DFT results

1. YAl2N3 (Cmc21, #36): AFQMC on cohesion (against r2SCAN) cohesive energy correction ΔE_coh from AFQMC 0.05 eV/atom
2. SrMg2Ga2N4(40-1) (Cm, #8): r2SCAN surface energy γ 1.20 J m-2
3. Mg2FeH6 (magnesium iron hydride) (Fm-3m, #225): r2SCAN modulus of elasticity in shear 67 GPa, Young's modulus 159 GPa
4. Pb4Ti2Sb2O13(010) (Imm2, #44): r2SCAN+rVV10 IP 6.17 eV
5. CaPbTe2(0001) (R-3m, #166): r2SCAN+rVV10 surface energy γ 0.52 J m-2
6. GeTe (germanium telluride) (Pnma, #62): r2SCAN+rVV10 density 5.87 g cm⁻³, ΔE vs. competing phases 57 meV per atom, cohesive energy Ec 3.29 eV/atom [measured: GeTe (R3m): density = 6.14 g/cm³, cohesive energy = 589 kJ/mol (heats of formation)]
7. Ti5Ge3 (P63/mcm, #193): r2SCAN magnetic moment 0.00 μB/atom
8. V5O9 (P1, #1): r2SCAN+U modulus of elasticity in shear 83 GPa, Young's modulus 217 GPa
9. LiAg4F5(130) (I4, #79): r2SCAN+rVV10 surface energy γ 0.63 J m-2
10. Th2Cu2Sn (Cmmm, #65): r2SCAN+rVV10 E_form -0.40 eV/atom
11. MgGeF6 (magnesium hexafluorogermanate) (R-3, #148): HSE06 calculated min. direct gap 8.85 eV, calculated Eg^SOC 8.82 eV
12. FeNbO4 (iron(III) niobate) (I41md, #109): r2SCAN+U with spin-orbit coupling θ_cant 0.00 °, weak FM moment per magnetic site 0.000 μB
13. rhombohedral antimony telluride: the RPA on the volume (on r2SCAN's orbitals) RPA atomic volume 32.28 A^3/atom [measured: volume = 31.24 Å³/atom (diffraction)]
14. AlHf3N2 (P63/mmc, #194): r2SCAN E_form -1.41 eV/atom
15. LiTlO2 (I41/amd, #141): r2SCAN modulus of elasticity in shear 39 GPa, Young's modulus 102 GPa
16. BaCr2As2(105) (I4/mmm, #139): PBEsol electron work function 2.91 eV
17. Ho2O2Te (holmium oxytelluride) (I4/mmm, #139): r2SCAN, on the structure from r2SCAN, of the electrons alone, at long wavelengths refractive index from the r2SCAN meta-GGA 2.523, optical birefringence from the r2SCAN functional 0.312
18. ZnIn2SnP4(110) (I-4, #82): r2SCAN (remark: may be polar) surface energy γ 0.82 J m-2
19. Mg3Al2Se6 (R3, #146): derived from diffusion Monte Carlo on cohesion (with LDA's fixed nodes) and from the RPA on formation and cohesion (on r2SCAN's orbitals) RPA underestimation of the cohesive energy 0.22 eV/atom
20. Li2MgSi(110) (P-43m, #215): r2SCAN surface energy γ 0.95 J m-2
21. KAsO2 (potassium arsenite) (Cc, #9), (010) face: r2SCAN IP 4.71 eV
22. YMn2Ge2 (I4/mmm): PBEsol+DMFT at 600 K with a fixed double counting magnetic-ion contribution to the states at the poorer edge of the DMFT gap (0 if there is no gap or a wide band sets it) 0.00 %, mean persistent Mn moment (DMFT) 3.02 μB
23. Ti3GaC (Cmcm, #63): r2SCAN E_form -0.76 eV/atom
24. Na4P4O12·4H2O (P-1, #2): r2SCAN+rVV10 mean atomic volume 11.1 A^3/atom [measured: volume = 11.60 Å³/atom (diffraction)]
25. Li4Ge3 (C2/m, #12): derived from ABINIT (r2SCAN) and from the RPA on the volume (on r2SCAN's orbitals) RPA-induced shrinkage 2.9 %
26. Ti4GaC3 MAX phase: r2SCAN+DMFT at 600 K with a fixed double counting, paramagnetic DMFT gap in the paramagnetic phase 0.0 eV, correlation-induced mass enhancement calculated with DMFT 1.10, instantaneous local moment from dynamical mean-field theory 1.5 μB, long-lived local magnetic moment (DMFT) 0.04 μB
27. YWC2 (Pnma, #62): r2SCAN mean atomic volume 13.0 A^3/atom
28. MgAl2GeN4 (I-42m, #121): AFQMC on cohesion (against r2SCAN) cohesive energy correction ΔE_coh from AFQMC 0.03 eV/atom
29. Na2Sn2O3 (I213, #199): r2SCAN+rVV10 magnetic moment 0.00 μB/atom
30. La2Pt8B (Amm2, #38): r2SCAN magnetic moment 0.00 μB/atom
31. Rb2NiO2 (I4/mmm, #139): r2SCAN+U E_form -1.25 eV/atom
32. HfVTc (Imma): r2SCAN magnetic moment 0.00 μB/atom